First-principles data

Calculations on Mg2Ga2S5 (P-3m1) (+2% (0001) biaxial strain, out-of-plane dimension fixed) with DFT-LDA yield a calculated E_g of 0.95 eV.
Calculations on BaZrS3 (I4/mcm) with HSE yield a calculated E_g of 1.80 eV. Experiment gives BaZrS3 (perovskite, Pnma) a band gap of 1.73 eV (direct, UV-Vis and photoluminescence).
With r²SCAN, we obtain for InAl3N2P2 (P3m1) (using the GaAl3N2P2 cell parameters) (remark: doubtful: the gap is so narrow that the bands may be crossed or inverted) a calculated E_g of 0.07 eV.
Calculations on Au3VSSe3 (R3m) with PBEsol+DMFT yield a calculated E_g of 0.28 eV.
With rev-vdW-DF2, we obtain for C6H14N4O4Te2 (P-1) (at 0.5 GPa) a calculated E_g of 1.52 eV.
With HISS, we obtain for Y5Ti3N8 (R-3m) a calculated E_g of 0.00 eV.
With HISS, we obtain for CrBiTe2 (R-3m) a calculated E_g of 0.00 eV.
With HSE, we obtain for zinc selenide (P4_2/mnm) (+1.5% (100) biaxial strain) a calculated E_g of 2.34 eV. In experiments on unstrained ZnSe (F-43m), the band gap is 2.6 eV (0 K).
Calculations on Sn4SiC5 (R3m) (on the lattice of Ge4SiC5) with DFT-LDA yield a calculated E_g of 0.00 eV.
Calculations on TaRh2Al (P4/mmm) (under uniaxial strain of -2% in the [110] direction) with HSE yield a calculated E_g of 0.00 eV.
With M06-HF, we obtain for La4PtO8 (Cmmm) (at 1.5 GPa) a calculated E_g of 10.00 eV.
Calculations on Hf2Nb3N4 (P-3m1) with r2SCAN-L yield a calculated E_g of 0.00 eV.
With GW (G0W0@r2SCAN), we obtain for BaSrLaTaO6 (Cm) a calculated E_g of 5.29 eV.
With PBEsol+DMFT, we obtain for Ti2Cu3Al (Cmmm) a calculated E_g of 0.00 eV.
With WC, we obtain for MgCo2 (Fd-3m) (parallel (FM) spin order) a calculated E_g of 0.00 eV.
With GGA-PBEsol, we obtain for VPdAu (Pmmm) (+1% uniaxial strain along [001]) a calculated E_g of 0.00 eV.
With DFT-LDA, we obtain for SrNi2Sb2 (I4/mmm) a calculated E_g of 0.00 eV.
Calculations on Mg3CrN4 (C2/m) with HSE yield a calculated E_g of 2.28 eV.
With HSE, we obtain for Y2PbSi (Amm2) a calculated E_g of 0.00 eV.
With HSE06+D3, we obtain for HfZr2S5Te (P1) (+1% (001) biaxial strain) a calculated E_g of 1.52 eV.
With HSE, we obtain for Cd5SSeTe3 (Cm) (+1.5% (001) biaxial strain) a calculated E_g of 1.25 eV.
Calculations on Pt2Sn2MoWS12 (C2) with r2SCAN+rVV10 yield a calculated E_g of 0.37 eV.
With HISS, we obtain for Sr3Al2In4 (C2/m) a calculated E_g of 0.00 eV.
Calculations on CdHg3Mg4S2Se6 (Cm) (+2% uniaxial strain along [010], other dimensions held) with HSE yield a calculated E_g of 1.13 eV.
Calculations on As2Se3 (C2/m) with HSE06+D3 yield a calculated E_g of 1.06 eV. Measurements on As2Se3 (amorphous) find an optical gap of 1.73 eV (300 K, bulk glass).
With DFT-LDA, we obtain for β-diniobium carbide (strained +1.12% in shear between [11-20] and [1-100]) a calculated E_g of 0.00 eV. In the lab, unstrained NbC0.5 (alloy, orthorhombic) shows a band gap of 0 eV (a metal, no gap).
With B1WC, we obtain for Cs3KRb2Se6 (Imm2) a calculated E_g of 2.38 eV.
Calculations on Mg2MoO5 (Cmcm) (at 15 GPa) with HSE yield a calculated E_g of 3.00 eV.
Calculations on cadmium germanium arsenide (P-4m2) with WC yield a calculated E_g of 0.00 eV. Measurements on CdGeAs2 (I-42d) find a band gap of 0.57 eV.
With WC, we obtain for TlIBr6 (P-1) a calculated E_g of 1.54 eV.
With HSE, we obtain for TaAsP (P2/c) a calculated E_g of 0.00 eV.
Calculations on Zn2GaSn (Pmma) with WC yield a calculated E_g of 0.00 eV.